DFT results

Within optB88-vdW, La4S2TeSeH4 (C2/m) (+2.4% biaxial strain in the (001) plane, other dimensions held) is found to have a calculated Eg^dir of 2.096 eV. Pb3S2Se (C2/c) (-1.6% biaxial strain in the (001) plane) was studied in PET-OMat-S (machine-learned potential), where its V/N equals 27.7 Å³/atom. Within PBEsol, RbIF6 (R-3m) is found to have a directionally averaged hole effective mass (harmonic mean) of 4.141 m_e, an isotropic shear modulus μ (Hill approximation) of 5.75 GPa, a Young's modulus (Voigt–Reuss–Hill average) of 15.03 GPa, an elastic modulus C11 of 24.49 GPa and an elastic modulus C12 of 12.54 GPa. Within HISS, SnSbAsO6 (P312) (remark: without LO-TO splitting) is found to have a highest Γ-point phonon frequency of 747 cm⁻¹. Sn4S5 (I4/m) was studied in LDA, where its V/N equals 23.8 Å³/atom. Hg4Se3Te (R3m) was studied in PBEsol (remark: without LO-TO splitting), where its highest Γ-point phonon frequency equals 172 cm⁻¹. Within r2SCAN+SOC, SrPd2Ge2 (I4/mmm) is found to have a V/N of 19.9 Å³/atom. Within PET-OMat-S (machine-learned potential), Mg3HgS2Te2 (P3m1) is found to have a ΔHf of -0.86 eV/atom. Within r2SCAN, orthorhombic ZnGeN2 (Pna21) (+2% uniaxial strain along [100]) is found to have a lattice constant a of 5.556 Å, a lattice parameter b of 6.382 Å, a c of 5.172 Å, a calculated density of 6.014 g/cm^3, an average distance from each atom to its closest neighbor of 1.903 Å and a shortest center-to-vertex distance in the Zn coordination polyhedron of 2.028 Å. Experimentally, ZnGeN2 (Pna21) has a = 5.467, b = 6.446, c = 5.191 Å (powder XRD, on the paper's own axes). Within PBEsol, KIF2 (P63/mmc) (-1.5% biaxial strain in the (10-10) plane) is found to have a V/N of 25.2 Å³/atom. MgRh2Si (Fm-3m) was studied in HSE12, where its calculated band gap equals 0.00 eV. ScZn3InO6 (R3m) (at 4 GPa) was studied in MACE-MPA-0 (machine-learned potential), where its V/N equals 12.5 Å³/atom. Within HSE06, Ga4AlAs5 (I-4m2) is found to have a calculated Eg^dir of 1.543 eV. Experiment gives Al0.2Ga0.8As (alloy, F-43m) a band gap of 1.7 eV (film, host layers of quantum well solar cell). AgGa2AsTe2 (I-4m2) was studied in LDA (remark: doubtful: it includes the strain energy of another functional's geometry), where its ΔHf equals -0.20 eV/atom. ZnGa6SnN8 (P-42m) was studied in PBEsol (remark: doubtful), where its average κL at 300 K equals 65.25 W/m-K, its κL perpendicular to c at 300 K equals 66.94 W/m-K, its κph ∥ c at 300 K equals 61.88 W/m-K and its isotopically pure lattice thermal conductivity κ_pure at 300 K, averaged over x, y and z equals 71.20 W/m-K. Ba2ZnCu (P4/mmm) (on the lattice of Ba2AuCu) was studied in r2SCAN, where its basal-plane resistivity due to electron-phonon scattering at 300 K equals 61.33 μΩ·cm, its phonon-limited resistivity along the c axis at 300 K equals 56.74 μΩ·cm, its EPC constant λ equals 1.172 and its electron mean free path λ (300 K) equals 2.155 nm.